First-principles data

At the PBEsol level, NiCo2S4 (Fd-3m, #227) ((110) in-plane biaxial strain of -1.2%) shows a volume of 13.7 Å³/atom. According to LDA, IrO2 (P4_2/mnm, #136) ((001) in-plane biaxial strain of -0.75%) has a volume of 10.1 Å³/atom. When unstrained IrO2 (P42/mnm) is measured, the volume is 10.68 Å³/atom (diffraction). At the r²SCAN level, La2Sb (I4/mmm, #139) shows a volume of 33.0 Å³/atom. In experiments on La2Sb (I4/mmm), the volume is 32.32 Å³/atom (diffraction). At the PET-OMat-S (machine-learned potential) level, Ir4Cd (R-3m) (+0.75% biaxial strain in the (0001) plane) shows a volume of 15.5 Å³/atom. According to PBEsol, Mn2AuZn (P4/mmm) has a volume of 14.2 Å³/atom. According to PBEsol, Ti3Nb2Cr3N8 (Pm, #6) ((010) in-plane biaxial strain of +2.4%) has a volume of 9.6 Å³/atom. At the MACE-MPA-0 (machine-learned potential) level, Ti2IrPdSi4 (Pm, #6) shows a volume of 14.2 Å³/atom. According to LDA, TiNbAl6 (C2/m, #12) ((100) in-plane biaxial strain of -1%) has a volume of 15.0 Å³/atom. At the r2SCAN+D3(BJ) level, body-centered cubic As shows a volume of 18.3 Å³/atom. Experimentally, As (R-3m) has a volume of 21.53 Å³/atom (diffraction). According to PET-OMat-S (machine-learned potential), InHgO (Pmmm, #47) (at a pressure of 15 GPa) has a volume of 16.9 Å³/atom. At the PBEsol level, YScAlN3 (Cmmm, #65) shows a volume of 11.6 Å³/atom. At the PET-OMAD-S (machine-learned potential) level, NiGe (Pm-3m, #221) shows a volume of 12.6 Å³/atom. When NiGe (Pnma) is measured, the volume is 13.40 Å³/atom (diffraction). According to PBE, InAlO3 (P6_3/mmc, #194) has a volume of 11.3 Å³/atom. According to r²SCAN, Ti2VTa2C5 (R-3m, #166) ((0001) in-plane biaxial strain of +1.5%) has a volume of 10.5 Å³/atom. At the PBEsol level, TiNb (Cmmm, #65) shows a volume of 17.0 Å³/atom. At the PET-OMAD-S (machine-learned potential) level, ZrTiSiGe (Pm) (at 4 GPa) shows a volume of 15.9 Å³/atom. According to PBEsol, SnSiO4 (Pc, #7) (+2% strain applied along the [010] axis) has a volume of 17.5 Å³/atom. According to PBEsol, CuMnOS (Pm, #6) has a volume of 12.9 Å³/atom. According to r²SCAN, CaTiMoO6 (P312, #149) (+2% strain applied along the [0001] axis) has a volume of 12.8 Å³/atom. At the PBE+D3(BJ) level, Cu2PI (P-6m2, #187) shows a volume of 22.1 Å³/atom. At the PBEsol level, Ge7Si9 (Pm, #6) ((010) in-plane biaxial strain of -1.2%) shows a volume of 20.9 Å³/atom. According to r²SCAN, TaW2CN2 (Amm2, #38) has a volume of 10.5 Å³/atom. At the PBE level, MnP-type WP (Pnma) shows a volume of 14.7 Å³/atom. Experimentally, it has a volume of 14.39 Å³/atom (diffraction). At the PBE+U level, FeVO3F (Cmc21) shows a volume of 11.2 Å³/atom. According to CHGNet 0.3.0 (machine-learned potential), fluorite-type CoSi2 has a volume of 12.9 Å³/atom. In the lab, it shows a volume of 12.87 Å³/atom (diffraction). At the PBEsol+D3 level, tetragonal SiS2 (I-42d, #122) shows a volume of 20.3 Å³/atom. In experiments on it, the volume is 21.34 Å³/atom (diffraction). According to CHGNet 0.3.0 (machine-learned potential), Mg2CdHg3O6 (R3, #146) ((0001) in-plane biaxial strain of -1%) has a volume of 15.9 Å³/atom. According to r2SCAN+rVV10, PbSi4C3Ge2 (R3m, #160) (at a pressure of 6 GPa) has a volume of 14.3 Å³/atom. At the PBE level, TaTiC2 (P4/mmm) shows a volume of 10.7 Å³/atom. At the SevenNet-l3i5 (machine-learned potential) level, Ta5V2C6Si (R3m) shows a volume of 11.4 Å³/atom. At the SevenNet-l3i5 (machine-learned potential) level, GaAlNSb (P3m1, #156) shows a volume of 18.8 Å³/atom. At the PBEsol level, Fe2CoNi (P4/mmm, #123) shows a volume of 10.8 Å³/atom.